DFT results

- V₇Ba₈O₂₂ (space group No. 12): r²SCAN+U mean atomic volume 15.0 Å3/atom; vs experiment: V7Ba8O22 (R-3m): volume = 14.90 Å³/atom (diffraction)
- TiMgCu₂Te₄ (space group No. 111): r²SCAN+rVV10 mean atomic volume 28.6 Å3/atom
- Sn₂Ti₂N (space group No. 166): r²SCAN mean atomic volume 16.6 Å3/atom
- Si5O4N4 (space group Pca21): r²SCAN mean atomic volume 12.0 Å3/atom
- Ga₂CaO₄ (space group No. 33): HSE mean atomic volume 13.2 Å3/atom; vs experiment: volume = 12.69 Å³/atom (diffraction)
- Sn₃Ni₂₀B₆N (space group No. 107), non-spin-polarized: r²SCAN mean atomic volume 10.3 Å3/atom
- BeMgSi₂As₄ (space group No. 82): HSE mean atomic volume 21.1 Å3/atom
- CuPt2O3 (space group C2/m): r²SCAN mean atomic volume 11.5 Å3/atom
- CaO₂ (space group No. 15): r²SCAN+rVV10 mean atomic volume 12.5 Å3/atom
- Y2O2Se (space group I4/mmm): r²SCAN+rVV10 mean atomic volume 17.4 Å3/atom
- AlF₃ (space group No. 11): r²SCAN mean atomic volume 12.9 Å3/atom; vs experiment: AlF3 (R-3c): volume = 10.90 Å³/atom (diffraction)
- ordered Ge₀.₁Si₀.₉ (space group No. 20): r²SCAN+rVV10 mean atomic volume 20.7 Å3/atom
- Ta₂BiAg₃Cs₆Te₁₂ (space group No. 70): r²SCAN+rVV10 mean atomic volume 39.6 Å3/atom
- Hf₂LiN₃ (space group No. 12): r²SCANh mean atomic volume 11.3 Å3/atom
- Ag2CdSnSe2S2 (space group Pc): r²SCAN+rVV10 mean atomic volume 25.8 Å3/atom
- Sn₁₂Cd₆Mg₆P₂₃H (space group No. 1): HSEsol mean atomic volume 24.4 Å3/atom